{"formula": "orthorhombic molybdenum trioxide", "sg": "Cmcm, No. 63", "xc": "rev-vdW-DF2", "volume [Å³ per atom]": 12.7, "experimental value": "MoO3 (Pnma): volume = 12.69 Å³/atom (diffraction)"}
{"formula": "monoclinic Ru2NbHfO8", "sg": "C2/m, No. 12", "xc": "MACE-MPA-0 (machine-learned potential)", "volume [Å³ per atom]": 11.8}
{"formula": "Mn2Sn2O7", "sg": "Fd-3m", "xc": "PBE+U", "volume [Å³ per atom]": 12.2}
{"formula": "hexagonal Ni13NdEu2B2", "sg": "P6/mmm, No. 191", "xc": "PBE+U", "volume [Å³ per atom]": 13.4}
{"formula": "InGa3Te4", "sg": "P3m1", "xc": "r2SCAN+D4", "volume [Å³ per atom]": 31.9}
{"formula": "monoclinic Si4GeCSn2", "sg": "Cm, No. 8", "case": "biaxial ε∥ = -0.75%, (001) plane", "xc": "MACE-MPA-0 (machine-learned potential)", "volume [Å³ per atom]": 21.0}
{"formula": "tetragonal VTaN2", "sg": "P4/mmm, No. 123", "xc": "LDA", "volume [Å³ per atom]": 9.4}
{"formula": "rutile-type iridium oxide", "xc": "vdW-DF2", "volume [Å³ per atom]": 11.6, "experimental value": "volume = 10.68 Å³/atom (diffraction)"}
{"formula": "orthorhombic AlIn3N2Sb2", "sg": "Cmm2, No. 35", "case": "under an applied pressure of 3 GPa", "xc": "PBE", "volume [Å³ per atom]": 21.8}
{"formula": "Ag2Al3", "sg": "P-3m1", "case": "-3% uniaxial strain along [0001]", "xc": "PET-OMat-S (machine-learned potential)", "volume [Å³ per atom]": 18.1}
{"formula": "trigonal SnSiC2", "sg": "P3m1, No. 156", "xc": "RPBE+D3", "volume [Å³ per atom]": 13.3}
{"formula": "cubic platinum silicide", "sg": "P213, No. 198", "xc": "PBE", "volume [Å³ per atom]": 15.3, "experimental value": "PtSi (Pnma): volume = 14.95 Å³/atom (diffraction)"}
{"formula": "LuScInN3", "sg": "Imm2", "xc": "PET-OMAD-S (machine-learned potential)", "volume [Å³ per atom]": 12.2}
{"formula": "orthorhombic TiTaO4", "sg": "Cmmm, No. 65", "xc": "revPBE", "volume [Å³ per atom]": 11.6}
{"formula": "rhombohedral In8P7As", "sg": "R3, No. 146", "case": "uniaxial [0001] strain of -3.6%", "xc": "GFN1-xTB (tight binding)", "volume [Å³ per atom]": 23.6}
{"formula": "trigonal V4TaHfN6", "sg": "P3m1, No. 156", "xc": "r²SCAN", "volume [Å³ per atom]": 9.5}
{"formula": "monoclinic SnHfS4", "sg": "P21/m, No. 11", "xc": "r²SCAN", "volume [Å³ per atom]": 21.3}
{"formula": "monoclinic dicopper tin trisulfide", "case": "biaxial ε∥ = -0.8%, (100) plane", "xc": "MACE-MPA-0 (machine-learned potential)", "volume [Å³ per atom]": 20.1, "experimental value": "unstrained Cu2SnS3 (Cc): volume = 20.11 Å³/atom (diffraction)"}
{"formula": "orthorhombic NiCo3Si8", "sg": "Cmmm, No. 65", "case": "biaxial ε∥ = -4.5%, (001) plane", "xc": "MACE-MPA-0 (machine-learned potential)", "volume [Å³ per atom]": 12.4}
{"formula": "tetragonal NiRu7", "sg": "P4/mmm, No. 123", "xc": "LDA", "volume [Å³ per atom]": 13.1}
{"formula": "tetragonal SrCsClI2", "sg": "P4/mmm, No. 123", "xc": "MACE-MPA-0 (machine-learned potential)", "volume [Å³ per atom]": 48.2}
{"formula": "tetragonal Rh2Sr3S7", "sg": "I4/mmm, No. 139", "xc": "PBEsol", "volume [Å³ per atom]": 20.6}
{"formula": "elpasolite dipotassium sodium hexafluoroaluminate", "case": "biaxial ε∥ = -1%, (111) plane", "xc": "PBEsol", "volume [Å³ per atom]": 13.2, "experimental value": "unstrained K2NaAlF6 (Fm-3m): volume = 13.36 Å³/atom (diffraction)"}
{"formula": "rhombohedral SnGaMo3Zr3", "sg": "R3, No. 146", "case": "under an applied pressure of 3 GPa", "xc": "PBEsol", "volume [Å³ per atom]": 17.6}
{"formula": "cubic MoTiPb2O6", "sg": "Fm-3m, No. 225", "xc": "PBEsol", "volume [Å³ per atom]": 12.4}
{"formula": "ZrPtSi", "sg": "Pnma", "case": "+3% biaxial strain in the (001) plane", "xc": "PBEsol", "volume [Å³ per atom]": 16.7, "experimental value": "unstrained ZrPtSi (Pnma): volume = 16.17 Å³/atom (295 K, diffraction)"}
{"formula": "BiTaO4", "sg": "Cmmm", "xc": "r²SCAN", "volume [Å³ per atom]": 14.2, "experimental value": "BiTaO4 (Pnna): volume = 13.72 Å³/atom (diffraction)"}
{"formula": "VTa2NbS8", "sg": "Pmmm", "case": "-3% biaxial strain in the (001) plane", "xc": "PET-OMat-S (machine-learned potential)", "volume [Å³ per atom]": 19.0}
{"formula": "monoclinic Pb3Sn2Si3", "sg": "Cm, No. 8", "xc": "PBEsol", "volume [Å³ per atom]": 30.4}
{"formula": "orthorhombic cesium peroxide", "sg": "Immm, No. 71", "case": "uniaxial [001] strain of +3%", "xc": "PBEsol", "volume [Å³ per atom]": 25.8, "experimental value": "unstrained CsO (Immm): volume = 26.11 Å³/atom (diffraction)"}
{"formula": "Nb2TiRe", "sg": "P2/m", "xc": "PBE", "volume [Å³ per atom]": 16.7}
{"formula": "tetragonal Zr2TiKO6", "sg": "P4/mmm, No. 123", "xc": "MACE-MPA-0 (machine-learned potential)", "volume [Å³ per atom]": 14.2}